compound & symmetry & case & theory & remark & mean atomic volume [Å^3/atom] & expt. \\
\hline
monoclinic Mo4S7Se & No. 8 & +0.8% biaxial strain in the (100) plane & GFN1-xTB (tight binding) & doubtful: it relaxed to a cell whose proportions differ from the given one's by over 8% & 18.5 & - \\
orthorhombic Ga4O4TeSe & No. 65 & - & DFT (r2SCAN) & - & 14.2 & - \\
cubic perovskite CaCsF3 & No. 221 & - & PBE+SOC & - & 18.8 & - \\
tetragonal AlGaIn2N4 & No. 82 & - & PW91 & - & 13.6 & - \\
tetragonal Al2NaKTe4 & No. 97 & - & vdW-DF-cx & - & 30.4 & - \\
tetragonal Ni2YSi2 & No. 139 & - & PW91 & - & 15.1 & volume = 14.97 Å³/atom (diffraction) \\
tetragonal Cd5S2Se2Te & No. 119 & - & PBE+D3(BJ) & - & 28.5 & - \\
SnSi7 & I-42m & - & DFT (r2SCAN) & - & 21.7 & - \\
rhombohedral InZnScO4 & No. 160 & - & PET-OMat-S (machine-learned potential) & - & 13.1 & - \\
tetragonal Cu5Ni & No. 123 & +0.5% uniaxial strain along [100] & PET-OMat-S (machine-learned potential) & - & 11.6 & - \\
rhombohedral Sc2Al2C2Sn & No. 160 & - & DFT (PBEsol) & - & 17.1 & - \\
trigonal PtS2 & No. 164 & +1.6% uniaxial strain along [1-100] & PBE+D3(BJ) & - & 17.3 & unstrained PtS2 (P-3m1): volume = 18.26 Å³/atom (diffraction) \\
TiSiC2 & P3m1 & -1% biaxial strain in the (11-20) plane & MACE-MPA-0+D3(BJ) (machine-learned potential) & - & 11.4 & - \\
tetragonal Ta2O5 & No. 139 & at 5 GPa & DFT-LDA & - & 17.7 & Ta2O5 (Pmmm) at ambient pressure: volume = 12.73 Å³/atom (diffraction) \\
rock-salt ZrN & Fm-3m & - & CHGNet 0.3.0 (machine-learned potential) & - & 12.3 & volume = 11.99 Å³/atom (diffraction) \\
hexagonal SnSi2 & No. 191 & - & PET-OMAD-S (machine-learned potential) & - & 19.5 & - \\